DFT results

* HfN2Zr [P4/mmm]: MACE-MPA-0 (machine-learned potential) volume per atom 11.9 Å³ per atom
* Al4C3 [C2/m], Pb_Al (site 1 of 2), +1.2% biaxial strain in the (11-20) plane, 1/16 doping: DFT-PBE calculated widest band gap in the vicinity of the Fermi level 1.013 eV, calculated E_gap (HOMO-LUMO) 0.000 eV [measured: undoped Al4C3 (R-3m): band gap = 2.3 eV (single crystal, optical absorption)]
* Ti2AuCu [P4mm]: DFT-PBEsol E_form -0.32 eV/atom
* KSnAs, (10-10) film, about 7 Å thick, with Sb for the outermost As: PBE0@PBE calculated direct band gap 1.610 eV
* O8Ti3Zr [C222], V_O^{0} (site 2 of 3), calculated in a cell of 36 atoms: DFT-r2SCAN (remark: doubtful) M_tot per cell 1.998 μ_B
* half-Heusler NiSiTi, (1 1 0) face, 7.9 Å thick film: DFT-PBE surface formation energy 2.34 J m⁻²
* HfTiZr2O8 [C222]: DFT-PBEsol average high-frequency dielectric constant 4.872, mean long-wavelength refractive index 2.207
* AlCCrTi [P-3m1], (10-10) face, 10.3 Å thick film: DFT-PBE (remark: doubtful) average nearest-neighbor distance ⟨dNN⟩ 2.151 Å, slab thickness d between the centres of the outermost atoms 9.289 Å, closest atom–atom distance 1.900 Å
* rock-salt OZn [Fm-3m]: DFT-r2SCAN calculated bandgap 1.57 eV [measured: OZn (phase not stated): band gap = 3.37 eV (bulk literature value)]
* SiSn [P3m1], Pb_Sn (next to 4 Sn), 1 of 12 replaced: MACE-MPA-0 (machine-learned potential) substitutional energy 0.56 eV
* α-AlNaO2 [R-3m], (11-20) face, 7.2 Å thick film: PBEsol+D3(BJ) electron affinity (EA) 1.86 eV
* Al2Cu [P-3m1], Cu_i^{0}, +2% biaxial strain in the (0001) plane (cubic {111}), 27-atom supercell: SCAN (remark: doubtful) average DOS within approximately ±0.4 eV of the Fermi level 0.285 states/eV per atom
* L11 CuNi, (10-10) face, 4.3 Å thick film: RPBE net magnetization 0.20 μB per atom
* BN [Fmm2], two-dimensional structure, number of layers: 4: non-SCC DFTB+LJ (tight binding) calculated direct band gap 3.779 eV [measured: BN (hexagonal (h-BN), P63/mmc): smallest direct gap = 6.4 eV (film, 300 K, photocurrent spectroscopy)]
* In3O6Sc [R3]: DFT-PBE calculated bandgap 2.39 eV
* AsKNa2O4 [I-42m], Sn_As, 1 of 4 replaced: SCAN calculated widest band gap in the vicinity of the Fermi level 3.660 eV, calculated E_gap (HOMO-LUMO) 0.000 eV
* GeNiRu3Si [Pmn2_1]: DFT-r2SCAN volume per atom 12.9 Å³ per atom
* TaTi2Se6 [C2/m]: rVV10 average DOS within approximately ±0.2 eV of the Fermi level 0.481 states/eV per atom
* Ru2Si [Pnma]: DFT-PBEsol average DOS within approximately ±0.4 eV of the Fermi level 0.768 states/eV per atom
* fcc Cu, (1 1 0) face, 14.2 Å thick film: DFT-PBEsol (remark: doubtful: it includes the strain energy of another functional's geometry) surface formation energy 1.84 J m⁻² [measured: Cu (Fm-3m): mean surface energy = 1.78 J/m²]
* LuNaO2 [I4_1/amd]: DFT-PBE calculated widest band gap in the vicinity of the Fermi level 4.238 eV, calculated E_gap (HOMO-LUMO) 4.238 eV
* Hf2O8TiV [P1], v_Hf^{0} (site 1 of 2), calculated in a cell of 36 atoms: PBE+U M_tot per cell 1 μ_B, max. atomic spin moment ms 0.830 μ_B
* FeGeTe4Tl2 [I-42m], (1 0 0) face, 8.2 Å thick film: DFT-PBEsol surface formation energy 0.20 J m⁻²
* Ge2SSe [P2_1/m], two-dimensional structure, number of layers: 3: rev-vdW-DF2 E_vac − E_VBM 4.88 eV [measured: Ge2SSe (alloy, Pnma): ionisation energy = 5.6 eV (XPS)]
* CoFe [P-6m2], (11-20) face, 7.5 Å thick film: MACE-MPA-0 (machine-learned potential) surface formation energy 2.34 J m⁻²
* GeIn2O7Si [Cm], N_O (site 1 of 5), 1 of 21 replaced: WC calculated E_gap (HOMO-LUMO) 0.946 eV
* Mo7N8W [P-6m2], B_N (site 4 of 4), 3.12% B doping: DFT-PBEsol unit cell dimension a 2.838 Å, c-axis lattice parameter 22.65 Å, doped-site bond distance d_avg, averaged over the 6 nearest neighbours 2.177 Å, change in average atomic volume 0.347 %
* Ga6AsP2Sb3 [P31m]: DFT-r2SCAN volume per atom 24.8 Å³ per atom
* 3R-MoS2, two-dimensional structure, 1 monolayer: rev-vdW-DF2 cleavage energy Ecl 0.37 J m⁻²
* B2 RuZr [Pm-3m]: DFT-PBE (remark: doubtful: it includes the strain energy of another functional's geometry) E_form -0.63 eV/atom [measured: formation enthalpy = -150 kJ/mol, or -0.79 eV/atom (calorimetry)]
* Ge3Si5 [P-43m]: DFT-PBEsol ΔE_mix vs. Fd-3m Si and Fd-3m Ge 19.78 meV atom⁻¹
* Bi5Ga6Sb [Pmm2], V_Ga^{0} (site 2 of 4), calculated in a cell of 24 atoms: DFT-r2SCAN average outward relaxation of the first-neighbor shell around the defect -0.314 Å, maximum atomic displacement in the host lattice 0.386 Å